Computed values

When Sr3Fe2O5 (Cmmm) is calculated with PBEsol, the average volume per atom is 13.5 Å3/atom. When Zr2SOH2Br2 (Pm) is calculated with r²SCAN+D3(BJ), the average volume per atom is 17.1 Å3/atom. When Rb2Al2PbSn (P4mm) is calculated with MACE-MPA-0 (machine-learned potential), the average volume per atom is 33.7 Å3/atom. When Ba2FeTaO6 (Fm-3m) (parallel spin configuration) is calculated with WC, the average volume per atom is 13.3 Å3/atom. We ran r²SCAN on NiPd5C2 (C2) and found that its average volume per atom is 12.6 Å3/atom. We ran r²SCAN on Co2PtAl4 (R3m) (R3m configuration, 50% heteroatomic pairs) and found that its average volume per atom is 13.6 Å3/atom. We ran HSE06 on 3R-ScCuO2 ((0001) biaxial strain, ε = +3%) and found that its average volume per atom is 13.5 Å3/atom. Experimentally, unstrained ScCuO2 (R-3m) has a volume of 12.75 Å³/atom (diffraction). We ran r²SCAN on Ba2Pt3AuSn4 (P-4m2) and found that its average volume per atom is 24.7 Å3/atom. We ran CHGNet 0.3.0 (machine-learned potential) on Fe13Ge3 (Pm-3m) (+0.75% uniaxial strain parallel to [110]) and found that its average volume per atom is 11.7 Å3/atom. When CdS (R3m) is calculated with PET-MAD-S 1.6 (machine-learned potential), the average volume per atom is 25.4 Å3/atom. When CdS (F-43m) is measured, the volume is 24.81 Å³/atom (diffraction). We ran r²SCAN on LuCo3CuC (P6/mmm) (+0.8% uniaxial strain parallel to [0001]) and found that its average volume per atom is 11.7 Å3/atom. When UGa3 (Pm-3m) is calculated with PBEsol, the average volume per atom is 18.5 Å3/atom. When it is measured, the volume is 19.16 Å³/atom (diffraction). When Zr5Se4 (I4/m) (+2% uniaxial strain along [110]) is calculated with r²SCAN, the average volume per atom is 22.4 Å3/atom. We ran SevenNet-l3i5 (machine-learned potential) on Ca2SnSe4 (Cmmm) and found that its average volume per atom is 29.2 Å3/atom. When Y6As2SbBi3 (C2/m) (-4.5% uniaxial strain parallel to [100]) is calculated with PET-MAD-S 1.6 (machine-learned potential), the average volume per atom is 27.9 Å3/atom. When Ag2ZnSiSSe3 (Cm) ((001) biaxial strain, ε = +1.2%) is calculated with r²SCAN, the average volume per atom is 23.6 Å3/atom. When Fe3CoPd2Ni6 (P4mm) (+0.5% biaxial strain in the (110) plane) is calculated with EAM (force field), the average volume per atom is 11.9 Å3/atom. When Al8C2S7O (Cm) is calculated with MACE-MPA-0 (machine-learned potential), the average volume per atom is 19.0 Å3/atom. We ran PBEsol on CdHgSeTe (R3m) and found that its average volume per atom is 31.5 Å3/atom. When NbW4CrN6 (P-6m2) (nonmagnetic calculation) is calculated with PBEsol, the average volume per atom is 9.8 Å3/atom. When La3PbN2 (I4/mmm) is calculated with r²SCAN, the average volume per atom is 24.8 Å3/atom. When ZrTi2Pt2NiGe3 (Imm2) is calculated with r²SCAN, the average volume per atom is 17.3 Å3/atom. We ran r²SCAN on MgVO3 (Cmcm) ((100) biaxial strain, ε = +1.6%) and found that its average volume per atom is 14.2 Å3/atom. As measured, unstrained MgVO3 (Cmmm) has a volume of 13.88 Å³/atom (diffraction). We ran HSE06 on Ba2BiO3F (P4/nmm) and found that its average volume per atom is 20.2 Å3/atom.